Computed values

RuCrSb$_2$ [Pmc2$_1$, no. 26] (uudd state) was studied in OFR2 (remark: doubtful), where its total energy with respect to the solution started from parallel spins equals 91.19 meV per Cr atom.
Within PET-OMAD-S (machine-learned potential), GaBiV$_2$O$_8$ [P$\bar{1}$, no. 2] is found to have a B$_0$ of 87 GPa.
ordered Sn$_{0.25}$Ge$_{0.75}$Se [Pmmm, no. 47] was studied in GGA-PBEsol, where its formation energy equals -0.28 eV per atom.
Within HSE06+D3, ordered Hf$_{0.75}$Zr$_{0.25}$S$_2$ [R$\bar{3}$m, no. 166] (uniaxial strain ∥ [1$\bar{1}$00]: +3.6%) is found to have an electron effective mass m* of 0.50 mₑ.
FeV2InN [P4/mmm] (spins parallel) was studied in PBEsol+SOC, where its total magnetic moment per atom equals 0.36 μB per atom.
In$_7$Pb$_5$ [Pmm2, no. 25] (biaxial ε$_∥$ = +1.5%, (001) plane) was studied in GGA-PBEsol, where its cell volume per atom equals 27.9 Å³ per atom.
Ir$_2$ZnAl [P4$_2$/mmc, no. 131] was studied in WC, where its calculated band-gap energy equals 0.00 eV.
Hf$_4$InC$_2$Bi [P$\bar{6}$m2, no. 187] was studied in LDA, where its mean density of states in a window of roughly ±0.2 eV centred on E$_F$ equals 0.289 states/eV per atom.
U4Te3O4 [I4/mmm] (+4.5% uniaxial strain along [001]) was studied in GGA-PBEsol, where its cell length a equals 3.883 angstrom, its unit-cell edge length c equals 28.15 angstrom, its density equals 10.95 g/cm3, its average distance from each atom to its closest neighbor equals 2.531 angstrom, its shortest bond length from U to its first coordination sphere equals 2.252 angstrom and its distance from U to its farthest first-shell neighbor equals 2.348 angstrom. In experiments on unstrained U4Te3O4 (I4/mmm), a = 4.01, c = 27.54 Å (single crystal, single-crystal X-ray diffraction).
PbNb6O16 [Amm2] was studied in MACE-MPA-0 (machine-learned potential), where its formation energy equals -2.61 eV per atom.
Within rev-vdW-DF2, molybdenum oxydibromide (MoOBr$_2$) [C2/m, no. 12] (biaxial ε$_∥$ = +1.2%, (100) plane) is found to have a cell volume per atom of 21.8 Å³ per atom.
Within HSE, TiIr$_2$Ga [I4/mmm, no. 139] (uniaxial strain ∥ [001]: -3%) is found to have a cell volume per atom of 14.0 Å³ per atom.
PtSn$_4$ [Ccce, no. 68] (uniaxial strain ∥ [100]: +0.5%) was studied in GGA-PBEsol, where its cell volume per atom equals 23.5 Å³ per atom. Measurements on unstrained PtSn4 (Ccce) find a volume of 23.39 Å³/atom (diffraction).
Pd3In [Pm-3m] (+0.8% uniaxial strain along [111]) was studied in HSE, where its mean density of states in a window of roughly ±0.2 eV centred on E$_F$ equals 0.417 states/eV per atom and its ⟨v$_F$⟩ equals 6.489 10⁵ m/s.
SrMg3PbN4 [Cm] was studied in r²SCAN, where its cell volume per atom equals 14.6 Å³ per atom.
Hf$_2$GaC [R3m, no. 160] (P = 6 GPa) was studied in r2SCAN+SOC, where its ⟨v$_F$⟩ equals 6.299 10⁵ m/s.
SrMgAg$_2$Ga$_2$ [P$\bar{3}$m1, no. 164] was studied in PET-OMat-S (machine-learned potential), where its formation energy equals -0.32 eV per atom.
Ta5WCo4 [P4/mmm] was studied in EAM (force field), where its elastic stiffness coefficient c$_{44}$ equals 86.46 GPa, its ν$_H$ equals 0.380, its polycrystalline longitudinal elastic wave velocity v$_l$ equals 3.961 km s⁻¹, its v$_t$ (polycrystal) equals 1.745 km s⁻¹ and its Debye temperature from elastic constants equals 239.1 K.
PtSnSe$_3$ [C2/m, no. 12] was studied in r2SCAN+rVV10, where its cell volume per atom equals 26.8 Å³ per atom.
Cs$_2$PbO$_2$ [P$\bar{1}$, no. 2] was studied in GGA-PBEsol, where its calculated band-gap energy equals 1.81 eV.
Ga4N2PAs [Cm] (+3.38% shear strain between [010] and [100]) was studied in MS-B86bl, where its mean density of states in a window of roughly ±0.2 eV centred on E$_F$ equals 0.093 states/eV per atom.
Within HSE, Ca$_3$Au$_2$Mg$_2$Sb$_4$ [P$\bar{3}$m1, no. 164] (remark: doubtful: it includes the strain energy of another functional's geometry) is found to have a formation energy of -0.86 eV per atom.
Within MACE-MPA-0 (machine-learned potential), Mn$_3$Fe$_2$Ni$_2$ [Imm2, no. 44] is found to have a B$_0$ of 110 GPa.
Zn$_3$Sn$_5$ [Pmmm, no. 47] was studied in MS-PBEl (remark: doubtful), where its mean density of states in a window of roughly ±0.2 eV centred on E$_F$ equals 0.399 states/eV per atom.
InGa$_3$SbAs$_3$ [P1, no. 1] was studied in r²SCAN, where its density equals 5.432 g/cm3, its average distance from each atom to its closest neighbor equals 2.501 angstrom, its cell length a equals 7.219 angstrom, its lattice constant b equals 8.334 angstrom, its unit-cell edge length c equals 8.339 angstrom and its average Ga-site bond length (4 nearest neighbors) equals 2.527 angstrom.
Within r2SCAN+D3(BJ), C3H3N7O3 [P-1] is found to have a cell length a of 5.101 angstrom, a lattice constant b of 7.635 angstrom, a unit-cell edge length c of 9.288 angstrom, a density of 1.802 g/cm3 and an average distance from each atom to its closest neighbor of 1.195 angstrom.
Within GGA-PBEsol, CsYCdCl$_6$ [P312, no. 149] is found to have an elastic stiffness coefficient c$_{33}$ of 14.47 GPa, an elastic stiffness coefficient c$_{44}$ of 5.91 GPa, a ν$_H$ of 0.342, a polycrystalline longitudinal elastic wave velocity v$_l$ of 2.730 km s⁻¹, a v$_t$ (polycrystal) of 1.337 km s⁻¹ and a Debye temperature from elastic constants of 137.7 K.
Ta$_2$CoZn [P4/mmm, no. 123] was studied in HSE (remark: doubtful: the reference from which the result counts may be unsound), where its formation energy equals 0.13 eV per atom.
Sc$_4$Sb$_2$AsP [P$\bar{3}$m1, no. 164] was studied in SevenNet-0 (machine-learned potential), where its formation energy equals -1.23 eV per atom.
Within MACE-MPA-0+D3(BJ) (machine-learned potential), C52H62Si2 [P-1] (at 1.5 GPa) is found to have a cell volume per atom of 9.0 Å³ per atom. Measurements on C52H62Si2 (P-1) at ambient pressure find a volume of 9.34 Å³/atom (123 K, diffraction).
Within TASK, In$_2$CuCrS$_4$ [Amm2, no. 38] is found to have a total magnetic moment per atom of 0.62 μB per atom.
Within MACE-MPA-0 (machine-learned potential), Sc$_3$PTe$_2$ [C2/c, no. 15] is found to have a G$_{Hill}$ of 40.84 GPa, a VRH Young's modulus of 101.7 GPa, a ν$_H$ of 0.245, a polycrystalline longitudinal elastic wave velocity v$_l$ of 4.918 km s⁻¹, a v$_t$ (polycrystal) of 2.859 km s⁻¹ and a Debye temperature from elastic constants of 330.5 K.